DFT results

formula; space group; case; functional; remark; result; measured
monoclinic CuF4Li; P2_1/c, no. 14; -; r2SCAN; -; "maximum on-site magnetic moment 1.16 μB; spontaneous magnetization 0.00 T; min(E_non-FM) − E_FM -102.6 meV per magnetic atom"; -
monoclinic ordered PBr0.5Cl3.5; P2_1, no. 4; -; r²SCAN+D4; -; crystal density 2.24 g cm⁻³; -
Li8Ga3; R-3m; -; PBE; -; net spin moment 0.00 μB per atom; -
rhombohedral GdKS2; R-3m, no. 166; -; r2SCAN; -; theoretical smallest direct band-gap energy E_g,dir 2.75 eV; GdKS2 (R-3m): band gap = 3.76 eV (doped, band edge in photoluminescence excitation)
CsK2P; Fm-3m; -; r²SCAN+rVV10; -; volume per atom 32.5 Å³ per atom; -
monoclinic Ba4S5Zn; C2/m, no. 12; -; r2SCAN; -; volume per atom 29.6 Å³ per atom; -
CsCuO; Cmcm; -; r2SCAN; -; E_f -1.08 eV atom⁻¹; -
K2Fe6O11; P1; -; r²SCAN+U; -; E_f -1.51 eV atom⁻¹; -
rhombohedral BrGa2La2; R-3m, no. 166; -; PBE; -; "crystal density 6.19 g cm⁻³; signed distance to the hull of all other phases (positive above) 5 meV atom⁻¹; cohesive energy (E_coh) 4.06 eV atom⁻¹; N(E_F) 0.41 per eV per atom"; -
tetragonal ordered Hf0.75Zr0.25Os; I4/mmm, no. 139; -; r2SCAN; -; theoretical energy band gap 0.00 eV; -
rhombohedral F6RhSc; R-3, no. 148; -; r2SCAN; -; volume per atom 13.2 Å³ per atom; -
monoclinic AlMgN5Ta2; Cm, no. 8; -; r2SCAN; -; volume per atom 10.9 Å³ per atom; -
orthorhombic B2CoRe2; Immm, no. 71; -; r2SCAN; -; E_f -0.24 eV atom⁻¹; -
K5Na7O6; P1; -; r2SCAN; -; E_f -1.23 eV atom⁻¹; -
NiMo2O7; R-3; -; r2SCAN; -; "crystal density 3.39 g cm⁻³; signed distance to the hull of all other phases (positive above) 18 meV atom⁻¹; cohesive energy (E_coh) 5.49 eV atom⁻¹"; -
orthorhombic AlBrO; Pmmn, no. 59; -; r²SCAN+D4; -; volume per atom 16.5 Å³ per atom; -
Cs3YV2O8; P-3m1; -; r²SCAN+rVV10; -; bulk modulus B 55 GPa; -
tetragonal GaTeZr; I4/mmm, no. 139; -; r2SCAN; -; volume per atom 21.7 Å³ per atom; -
tetragonal ErPt3Si; P4mm, no. 99; -; PBE; -; bulk modulus B 125 GPa; -
tetragonal HfO6ScTa; P4_2nm, no. 102; -; r²SCAN+rVV10; -; "crystal density 7.69 g cm⁻³; cohesive energy (E_coh) 7.64 eV atom⁻¹"; -
triclinic Ca2O12Zr5; P1, no. 1; -; PBE; -; "crystal density 4.95 g cm⁻³; signed distance to the hull of all other phases (positive above) 8 meV atom⁻¹; cohesive energy (E_coh) 7.15 eV atom⁻¹"; -
cubic GeNaP; P2_13, no. 198; -; r2SCAN; -; E_f -0.20 eV atom⁻¹; -
monoclinic CaGa2Mn2; C2/m, no. 12; -; r2SCAN; -; "crystal density 5.01 g cm⁻³; cohesive energy (E_coh) 3.17 eV atom⁻¹; N(E_F) 0.297 per eV per atom"; -
GaCrSe3; Pnma; -; r2SCAN; -; E_f -0.80 eV atom⁻¹; -
KPt2B2; I4/mmm; -; PBE; -; volume per atom 19.6 Å³ per atom; -
orthorhombic AcLuS3; Cmcm, no. 63; gap: HSE06, wavelength: 589, thickness: 500; r²SCAN+rVV10 with independent particles and HSE06's gap, at long wavelengths; -; "independent-particle refractive index in the long-wavelength limit 2.47; zero-frequency birefringence at the independent-particle level 0.047"; -
cubic Co3NZn; Pm-3m, no. 221; double counting: fixed, kelvin: 600; PBEsol+DMFT at 600 K with a fixed double counting; -; DMFT magnetic-ion character of the band-edge states (lesser of the two edge values, 0 if there is no gap or a broad band defines it) 0.0 %; -
orthorhombic CuErS2; Pnma, no. 62; -; HSE06; 4f levels left out; theoretical smallest direct band-gap energy E_g,dir 2.71 eV; -
AlCr2Ta3O12; I41md; -; r²SCAN+U; -; theoretical smallest direct band-gap energy E_g,dir 2.29 eV; -
tetragonal CsFI; I4/mmm, no. 139; -; r2SCAN; -; "crystal density 4.48 g cm⁻³; signed distance to the hull of all other phases (positive above) 1 meV atom⁻¹; cohesive energy (E_coh) 2.87 eV atom⁻¹"; -
hexagonal Fe8Ta4Y; P6/mmm, no. 191; double counting: fixed, kelvin: 600; PBEsol+DMFT at 600 K with a fixed double counting, paramagnetic; -; "PM-state E_gap (DMFT) 0.0 eV; DMFT mass enhancement 2.2; Sommerfeld constant per formula unit calculated within DMFT 162.6 mJ/(mol K²); largest long-lived local moment along one axis in paramagnetic DMFT 1.3 μB; largest single-axis instantaneous local moment from dynamical mean-field theory 2.18 μB"; -
tetragonal Al5Fe11W4; I4/m, no. 87; -; r2SCAN; -; net spin moment 0.00 μB per atom; -